formula; symmetry; system; experiment; theory; remark; result
Nb2 O8 Ta1 V1; P2/m; ε_[100] = -1%, uniaxial; -; GGA-PBE; -; "cell length a 4.794 angstrom; unit-cell edge length b 3.004 angstrom; unit cell dimension c 9.738 angstrom; density 6.460 g/cm³; average nearest-neighbor distance ⟨d_NN⟩ 1.974 angstrom; shortest bond length from V to its first coordination sphere 2.011 angstrom"
ordered Mg0.5Cd0.5O; P3m1; -; -; AM05; -; K_0 105 GPa
Pb1 S3 Se1 Sn3; P4/mmm; -; -; GGA-PBEsol; -; mean atomic volume 24.9 Å3/atom
Ag1 F4 Li1; P21/c; ε_[100] = +1.5%, uniaxial; -; PBE+D3(BJ); -; computed smallest direct gap 1.644 eV
ordered Sn0.2Si0.8C; Cm; -; -; HSE06@PBE; -; computed smallest direct gap 2.223 eV
CaGaSnH; P3m1; -; -; r2SCAN meta-GGA; -; average electron effective mass 0.31 mₑ
Pb3ZrHf2O9; Cmmm; -; -; r2SCAN meta-GGA; -; "density 9.501 g/cm³; average nearest-neighbor distance ⟨d_NN⟩ 2.188 angstrom; cell length a 5.850 angstrom; unit-cell edge length b 17.58 angstrom; unit cell dimension c 4.126 angstrom; average nearest-neighbor distance at the 6-coordinate Hf site 2.061 angstrom"
ordered RuGe0.5Si0.5; P21; +1.5% (001) biaxial strain, out-of-plane dimension fixed; unstrained RuGe0.5Si0.5 (alloy, P213): band gap = 0.2 eV (electrical transport); rev-vdW-DF2; doubtful: the gap is so narrow that the bands may be crossed or inverted; computed bandgap 0.11 eV
Sr6Ru2ZnO12; C2/m; +2.4% biaxial strain in the (001) plane, other dimensions held; -; GGA-PBEsol; -; "average nearest-neighbor distance ⟨d_NN⟩ 2.109 angstrom; shortest bond length from Sr to its first coordination sphere 2.421 angstrom; longest Sr–neighbour distance in the first coordination sphere 2.970 angstrom"
As1 Mg1 Na1; P4/nmm; ε_[100] = -1%, uniaxial; -; mBJ; -; computed smallest direct gap 2.336 eV
V3B4; Immm; +0.8% biaxial strain in the (001) plane; unstrained V3B4 (Immm): volume = 8.52 Å³/atom (diffraction); DFT-LDA; -; mean atomic volume 8.2 Å3/atom
Mo2 Ta1 Te8 W1; P3m1; -; -; rev-vdW-DF2; -; mean atomic volume 25.8 Å3/atom
C1 In4 N3; Pm-3m; constrained to the Zr4CN3 lattice; -; PET-MAD-S 1.6 (machine-learned potential); -; "Voigt–Reuss–Hill shear modulus 103.4 GPa; E_Hill 265.6 GPa; C11 327.5 GPa; C12 144.0 GPa; C44 112.1 GPa; Poisson's ratio (Hill) 0.284"
C1 N3 Zr4; Pm-3m; -; -; GGA-PBEsol; -; average DOS within approximately ±0.2 eV of the Fermi level 0.292 states/eV per atom
BaCaZr2O6; P4/mmm; -; -; SCAN; doubtful: it includes the strain energy of another functional's geometry; E_f -3.57 eV per atom
Se; Pmma; (010)-plane biaxial strain: +0.75%; -; GGA-PBEsol; -; "average DOS within approximately ±0.2 eV of the Fermi level 0.510 states/eV per atom; direction-averaged in-plane stress σ_ip (positive for tension) 0.844 GPa"
Ni1 Pd1 Si2; P21/m; -; -; GGA-PBE; without LO-TO splitting; maximum zone-center phonon frequency (no LO-TO splitting) 381 cm^-1
B2 N1 P1; P3m1; 6 GPa; -; PBE+D3(BJ); -; average DOS within approximately ±0.4 eV of the Fermi level 0.226 states/eV per atom
α-Li3Sb; -; -; -; GGA-PBEsol; -; "C33 76.52 GPa; C44 16.35 GPa"
C1 Ge2 Pb3; I-4m2; -; -; PET-OMAD-S (machine-learned potential); -; E_f 0.79 eV per atom
Mn6GaSn; P-6m2; -; -; revPBE; doubtful: it includes the strain energy of another functional's geometry; E_f 0.13 eV per atom
NbRu; R-3m; -; -; GGA-PBE; -; E_f 0.06 eV per atom
cubic SrF2; -; (110)-plane biaxial strain: +1.6%; -; GW (G₀W₀@PBE); -; computed bandgap 10.05 eV
AgTaO3; Pm-3m; -; AgTaO3 (R3c): volume = 12.10 Å³/atom (diffraction); GGA-PBE; -; mean atomic volume 12.8 Å3/atom
La1 Si2; P6/mmm; -; -; PET-OMat-S (machine-learned potential); without LO-TO splitting; maximum zone-center phonon frequency (no LO-TO splitting) 380 cm^-1
Si1 Ti1; F-43m; -; -; rSCAN; -; computed smallest direct gap 0.275 eV
Co1 Fe1 Pt1; C2/m; (100)-plane biaxial strain: +1%; -; MACE-MPA-0 (machine-learned potential); -; "elastic strain energy 2.713 meV/atom; direction-averaged in-plane stress σ_ip (positive for tension) 3.250 GPa"
Cd2SSe; R-3m; -; -; PW91+SOC; doubtful; average DOS within approximately ±0.2 eV of the Fermi level 0.110 states/eV per atom
O6 Pb1 Sr1 Zr2; I-42m; -; -; PBE0@PBE; -; computed smallest direct gap 5.590 eV
ordered In0.25Ga0.5Al0.25As; Pm; -; -; GGA-PBEsol; -; "cell length a 5.758 angstrom; unit-cell edge length b 4.080 angstrom; unit cell dimension c 8.178 angstrom; density 5.022 g/cm³; average nearest-neighbor distance ⟨d_NN⟩ 2.473 angstrom; lattice parameter β (conventional cell) 90.04 °"
Hf3SiO8; P2/m; at 3 GPa; -; LAK; -; mean atomic volume 11.3 Å3/atom
I1 In1; Cmcm; ε_[010] = +0.8%, uniaxial; -; r2SCAN+D3(BJ); -; average electron effective mass 0.25 mₑ